First-principles data

Crystal	Space group	Case	Method	Remark	Result	expt.
rock salt zirconium carbide	-	external pressure of 12 GPa	PBEsol	-	V/N 12.2 Å^3/atom	ZrC (Fm-3m) at ambient pressure: volume = 12.98 Å³/atom (298 K, diffraction)
L12 YPt₃	-	ε_biax = +2% in the (001) plane, all other strains zero	PBEsol	-	computed bandgap energy 0.00 eV	-
TiGe	P63/mmc	-	PBEsol	without LO-TO splitting	highest-frequency Γ mode without LO–TO splitting 331 cm-1	-
cubic H3 I1 Na4	No. 221	-	PBE	-	m_e* 0.51 m_e	-
tetragonal Se2 Tl1 Y1	No. 140	-	r²SCAN	-	V/N 30.1 Å^3/atom	-
orthorhombic calcium iodide (CaI₂)	No. 58	-	PBE	-	V/N 42.7 Å^3/atom	-
fluorite-type mercuric fluoride	-	uniaxial strain ε = -2.4% along [111]	HSE06@PBE	-	computed E_g (direct) 2.845 eV	-
TiWGe	R3m	-	r²SCAN	-	crystal density 10.54 g/cc; mean nearest-neighbor separation 2.755 Å; a-axis lattice constant 2.845 Å; c-axis lattice parameter 20.52 Å; avg. NN distance at the Ge site (6 neighbors) 2.756 Å	-
Si2GeSn	P-4m2	-2% biaxial strain in the (001) plane	LDA	-	V/N 23.0 Å^3/atom	-
half-Heusler TiNiSb	-	-	PBEsol	-	DOS near E_F (about ±0.2 eV) 1.187 states/eV per atom; average Fermi velocity 2.377 10⁵ m/s; isotropic shear modulus μ (Hill approximation) 63.98 GPa; Hill Young's modulus E_H 166.6 GPa; C11 227.0 GPa; C12 96.36 GPa	-
Pb	Fm-3m	at 4 GPa	PBEsol	-	computed bandgap energy 0.00 eV	Pb (Fm-3m) at ambient pressure: band gap = 0 eV (a metal, no gap)
indium phosphide (InP)	-	+1.5% (111) biaxial strain	PBEsol	-	bulk modulus K 60 GPa	unstrained InP (F-43m): bulk modulus = 71 GPa (from measured elastic constants)
wurtzite CdSe	P63mc	at 1 GPa	rSCAN	-	directionally averaged hole effective mass (harmonic mean) 0.265 m_e	CdSe (P63mc) at ambient pressure: hole mass = 0.6 m_e (density-of-states)
trigonal C2 Hf1 Si1	No. 156	uniaxial strain ε = +1% along [11̄00]	HSE06@PBE	-	computed E_g (direct) 2.208 eV	-
tetragonal Be2 S1 Se1	No. 115	-	LDA	-	BeSe–BeS mixing energy (F4̄3m endmembers as reference) 14.19 meV atom⁻¹	-
beta-magnesium silicide	-	+1% (110) biaxial strain	HSE06	-	computed bandgap energy 0.54 eV	unstrained Mg2Si (antifluorite, Fm-3m): band gap = 0.77 eV (0 K, indirect)
trigonal C1 N2 Nb1 Zr2	No. 156	-	PBE	-	DOS near E_F (about ±0.2 eV) 0.312 states/eV per atom	-
Ti2AgAl	P3m1	-	r2SCAN+SOC	-	ΔH_f -0.10 eV/atom	-
hexagonal Cu1 In2 Ni3	No. 187	with the lattice vectors of Ni₃AgIn₂	PBEsol	-	resistivity ρ at 300 K 14.9 μΩ-cm	-
cubic B3 In1 N4	No. 215	+0.75% (001) biaxial strain	PBE	-	directionally averaged hole effective mass (harmonic mean) 0.966 m_e; elastic strain energy 1.244 meV atom⁻¹; avg. in-plane stress (+ = tension) 3.480 GPa	-
rhombohedral Ge1 Mo1 Ti1	No. 160	-	PBEsol	-	ΔH_f 0.02 eV/atom	-
CsCl-type LaHg	-	-	PET-OMAD-S (machine-learned potential)	without LO-TO splitting	highest-frequency Γ mode without LO–TO splitting 80 cm-1	-
rhombohedral Mg1 O2 Zn1	No. 160	-	LAK	-	m_e* 0.29 m_e	-
hexagonal Li1 Pt5	No. 191	-	revPBE	-	V/N 18.2 Å^3/atom	-
half-Heusler hafnium nickel tin	No. 216	external pressure of 12 GPa	PBEsol	-	lowest optical-branch frequency at the BZ center (negative for an imaginary mode) 195.6 cm-1; isotropic average of the lattice thermal conductivity tensor at 300 K 26.50 W/m·K; isotopically pure lattice thermal conductivity κ_pure at 300 K, averaged over x, y and z 27.50 W/m·K	HfNiSn (half-Heusler, F-43m) at ambient pressure: thermal conductivity = 6.7 W/(m K) (298 K)
hexagonal Ag1 Au2 Sn1	No. 187	-	MACE-MPA-0 (machine-learned potential)	-	V/N 22.7 Å^3/atom	-
α-molybdenum diboride	No. 191	-	PBEsol	-	a-axis lattice constant 3.017 Å; c-axis lattice parameter 3.289 Å; crystal density 7.532 g/cc; mean nearest-neighbor separation 1.960 Å; average bond length from Mo to its 12 closest atoms 2.395 Å	a = 3.04, c = 3.06 Å (C32, 68 at% B), density = 7.78 g/cm³ (AlB2 type, X-ray density)
rock-salt LaS	Fm-3m	+1% biaxial strain in the (001) plane	r²SCAN	-	V/N 26.0 Å^3/atom	unstrained LaS (Fm-3m): volume = 24.24 Å³/atom (diffraction)
orthorhombic Hf1 Si4 Ti1	No. 22	-	PBEsol	-	a-axis lattice constant 4.891 Å; b 8.376 Å; c-axis lattice parameter 8.683 Å; crystal density 6.325 g/cc; mean nearest-neighbor separation 2.574 Å	-
tetragonal Ta1 Ti1 W2	No. 123	-	r²SCAN	-	V/N 16.4 Å^3/atom	-
hexagonal As1 B1 Mo2	No. 187	-	PBEsol	-	resistivity ρ at 300 K 21.1 μΩ-cm	-
AlB2-type vanadium diboride	No. 191	-	PBE	-	V/N 7.9 Å^3/atom	volume = 7.93 Å³/atom (295 K, diffraction)